Lattice constant c, by material and method

### Ruddlesden–Popper Sr3Ru2O7 (I4/mmm)
| source | value | notes |
|---|---|---|
| GGA-PBEsol | 20.3 Å | calculated |
| GGA-PBE | 20.44 Å | calculated |
| r²SCAN | 20.34 Å | calculated |
| experiment | 20.732 Å | 295 K, powder X-ray diffraction |
| experiment | 20.68 Å | - |
| experiment | 20.552 Å | diffraction |

### SrRh2P2 (I4/mmm)
| source | value | notes |
|---|---|---|
| GGA-PBEsol | 11.68 Å | calculated |
| GGA-PBE | 11.9 Å | calculated |
| r²SCAN | 11.95 Å | calculated |
| experiment | 11.715 Å | single crystal, 297.9 K, single-crystal X-ray diffraction |

### CaSO4 (P6222)
| source | value | notes |
|---|---|---|
| GGA-PBEsol | 6.249 Å | calculated |
| experiment | 6.3 Å | diffraction |
| experiment | 6.34 Å | γ (soluble anhydrite) |
| experiment | 6.303 Å | γ (soluble anhydrite), hexagonal, may retain under 0.05 H2O |

### Ni2In-type MnFeGe
| source | value | notes |
|---|---|---|
| r²SCAN | 5.275 Å | calculated |
| experiment | 5.223 Å | MnGeNi type, hexagonal |
| experiment | 5.224 Å | Ni2In type |